NiSeO3 (nickel selenite) (No. 62) was studied in DFT (LDA) (remark: not the ground state), where its largest on-site spin moment equals 1.553 μ_B. Experimentally, NiSeO3 (Pnma) has an ordered moment of 2.11 μB (perovskite, for Ni, 2.3 K, neutron powder diffraction).
MgMnTeO6 (P312) was studied in r²SCAN+rVV10 (remark: not the ground state), where its largest on-site spin moment equals 2.604 μ_B.
the (100) K2CuVSe4 surface (No. 70) (slab thickness = 6.9 Å) was studied in r²SCAN+rVV10 (remark: doubtful: the run may have ended in a false, metastable or unconverged electronic or spin state), where its largest on-site spin moment equals 2.120 μ_B.
Within DFT (r2SCAN), a neutral missing F atom (v(F)) (site 2 of 6) in CsSnGaF6 (No. 1) (supercell of 27 atoms) (remark: doubtful: differences from other cells or methods may come from unequal k-meshes, smearings or other settings) is found to have a largest on-site spin moment of 0.356 μ_B.
Within SOGGA, a Fe atom occupying a Co lattice site (Fe(Co)) in PdCoGe (No. 189) (1 out of 9) (remark: not the ground state) is found to have a largest on-site spin moment of 2.863 μ_B.
the (010) Ag2Cr2SiS6 surface (No. 12) (slab thickness = 10.2 Å) was studied in WC (remark: not the ground state), where its largest on-site spin moment equals 2.963 μ_B.
Within hybrid DFT (HSE06), IrAu5 (No. 2) (remark: doubtful) is found to have a largest on-site spin moment of 0.947 μ_B.
A Pt atom occupying an Ag lattice site (Pt(Ag)) in AgP3O8 (No. 12) (1 out of 4) was studied in hybrid DFT (HSE06) (remark: doubtful: two programs disagree under PBEsol), where its largest on-site spin moment equals 0.551 μ_B.
Within DFT (LDA), RbCuMnTe2 (No. 22) is found to have a largest on-site spin moment of 4.007 μ_B.
Within TASK, KMnF3 (I4/mcm) (remark: not the ground state) is found to have a largest on-site spin moment of 4.705 μ_B. Experimentally, KMnF3 (Pnma) has an ordered moment of 4.8 μB (for Mn, 10 K, neutron powder diffraction).
the (010) SrFe2ZrO6 surface (No. 31) (slab thickness = 11.0 Å) was studied in hybrid DFT (HSE06) (remark: not the ground state), where its largest on-site spin moment equals 3.984 μ_B.
the (010) VTaO4 surface (No. 14) (slab thickness = 4.7 Å) was studied in DFT (PBEsol), where its largest on-site spin moment equals 1.462 μ_B.
the (001) Tl2ReCl2Br4 surface (No. 12) (slab thickness = 5.9 Å) was studied in DFT (r2SCAN) (remark: not the ground state), where its largest on-site spin moment equals 2.041 μ_B.
A neutral Cu antisite on the Se site (Cu(Se)) in Sr2Cu2SSeF2 (No. 99) (supercell of 32 atoms) was studied in SOGGA, where its largest on-site spin moment equals 0.071 μ_B.
Within MVS, a free-standing 2D crystal of PuI3 (plutonium triiodide) (No. 63) (2-layer stack) is found to have a largest on-site spin moment of 4.995 μ_B.
KNaOsCl6 (No. 149) was studied in DFT (r2SCAN), where its largest on-site spin moment equals 1.316 μ_B.
the (100) double perovskite SFRO surface (No. 87) (slab thickness = 8.3 Å) was studied in hybrid DFT (HSE06) (remark: doubtful), where its largest on-site spin moment equals 4.021 μ_B.
Within DFT (PBEsol), the (110) Sc5RhIn4 surface (No. 123) (slab thickness = 8.9 Å) is found to have a largest on-site spin moment of 0.001 μ_B.
the (110) Ni2PtF8 surface (No. 12) (slab thickness = 10.8 Å) was studied in DFT (r2SCAN) (remark: not the ground state), where its largest on-site spin moment equals 1.743 μ_B.
A slab model of the (110) surface of Fe5CoNi4 (thickness ≈ 8 Å, indexed as {310} in the underlying tetragonal cell, Mn substituted for the outermost Fe) was studied in hybrid DFT (HSE06), where its largest on-site spin moment equals 4.232 μ_B.
Within DFT (r2SCAN), CsK2OsO4 (No. 119) (remark: doubtful) is found to have a largest on-site spin moment of 0.467 μ_B.
A Re atom occupying a W lattice site (Re(W)) in huanzalaite (magnesium tungstate) (1 out of 4) was studied in DFT (r2SCAN) (remark: doubtful: two programs disagree under PBEsol), where its largest on-site spin moment equals 0.461 μ_B.
Within DFT (r2SCAN), P substituting for O in MgHOF (Pnma) (1 in 8) (remark: doubtful: two programs disagree under PBEsol) is found to have a largest on-site spin moment of 0.381 μ_B.
Within DFT (PBEsol), the (010) surface of Na3SbCo2O6 (C2/m) (9.1 Å film) is found to have a largest on-site spin moment of 2.538 μ_B.